Computed values

According to B1WC, carbon diselenide (CSe2) in P4_2/mnm, #136 has a calculated E_gap of 3.43 eV.
At the DFT-HSE06 level, β′-MoO3 in P21/c shows a calculated E_gap of 2.45 eV. In the lab, MoO3 (orthorhombic alpha-MoO3, Pnma) shows a band gap of 3.2 eV.
At the HISS level, C14H12N2S4 in P-1, #2 (at 4 GPa) shows a calculated E_gap of 1.94 eV.
According to DFT-HSE06, MgPb5Se2Te4 in P3m1, #156 has a calculated E_gap of 1.16 eV.
According to DFT-PBEsol, Cs2PdBi2 in Cmcm, #63 has a calculated E_gap of 0.50 eV.
According to DFT-HSE06, Si2CN4 in Aea2 has a calculated E_gap of 5.78 eV.
According to PBEsol+DMFT, HfCr2C2 in R-3m has a calculated E_gap of 0.00 eV.
At the PBE0-1/3 level, NpCuS2 in P2_1/c, #14 shows a calculated E_gap of 2.28 eV.
At the DFT (LDA) level, wurtzite cadmium(II) selenide shows a calculated E_gap of 0.47 eV. When it is measured, the band gap is 1.75 eV (hexagonal).
According to HSE12s, BaZnGa2 in Cmcm, #63 has a calculated E_gap of 0.00 eV.
According to SCAN, Ti4InN3 in P63/mmc has a calculated E_gap of 0.00 eV.
At the DFT-HSE06 level, TlYbSe2 in P63/mmc (remark: doubtful: two programs disagree under PBEsol; 4f levels left out) shows a calculated E_gap of 1.50 eV.
At the DFT (LDA) level, Ru2Pt4CoCu in C222, #21 shows a calculated E_gap of 0.00 eV.
According to PBE0@PBE, Na3CaYTe4 in P-43m, #215 has a calculated E_gap of 3.85 eV.
At the DFT (LDA) level, Ba2Mg4Si3GeO14 in Pm, #6 shows a calculated E_gap of 3.92 eV.
At the DFT-HSE06 level, Fr4NaAg3S4 in C2/m (at 2 GPa) shows a calculated E_gap of 2.74 eV.
At the mTASK level, MgZnGa2Al2O8 in Imm2 (-1.5% biaxial strain in the (001) plane) shows a calculated E_gap of 5.64 eV.
According to HSEsol, PuTe in Pm-3m has a calculated E_gap of 0.00 eV.
At the DFT-HSE06 level, Ge5SnS5Se in P3m1, #156 (-4.5% biaxial strain in the (10-10) plane, other dimensions held) shows a calculated E_gap of 0.00 eV.
At the HISS level, Y4SeS2 in R-3m, #166 shows a calculated E_gap of 0.00 eV.
At the r2SCAN50 level, KAg2PCl6 in R3, #146 (+3% biaxial strain in the (0001) plane, other dimensions held) shows a calculated E_gap of 6.81 eV.
At the mBJ level, Hg2Cd3S3Se2 in Imm2 shows a calculated E_gap of 1.35 eV.
At the DFT-HSE06 level, Ag2In5 in C2/m (on the lattice of Cu2In5) shows a calculated E_gap of 0.00 eV.
According to HSE06+D3(BJ), HfMo2S8 in P-3m1, #164 has a calculated E_gap of 1.13 eV.
According to GW (G0W0 from HSE06), C3H5AuClN in P2_1/m, #11 (at 1 GPa) has a calculated E_gap of 5.63 eV.
According to MGGAC, Ca2Sn4BiSb3 in Pm (at 2 GPa) has a calculated E_gap of 0.00 eV.
At the DFT-HSE06 level, RbKBa2Sb2 in P-6m2, #187 (on the lattice of CsKBa2Sb2) shows a calculated E_gap of 0.91 eV.
At the DFT-r2SCAN level, Cd2Ge3O8 in C2/m, #12 (+1.2% uniaxial strain along [100]) shows a calculated E_gap of 2.34 eV.
At the DFT (LDA) level, quaternary Heusler MnRhCoSn in F-43m shows a calculated E_gap of 0.00 eV.
At the HSE06+D3(BJ) level, C8H4As2 in P21/c (at 4.5 GPa) (remark: doubtful) shows a calculated E_gap of 1.02 eV.
At the RS-DDH+SOC level, C10H10Br4N2Pt in C2/m, #12 (+1.5% shear strain between [001] and [010]) shows a calculated E_gap of 2.35 eV.
According to DFT-HSE06, MgHgZn3Se5 in Imm2, #44 has a calculated E_gap of 1.75 eV.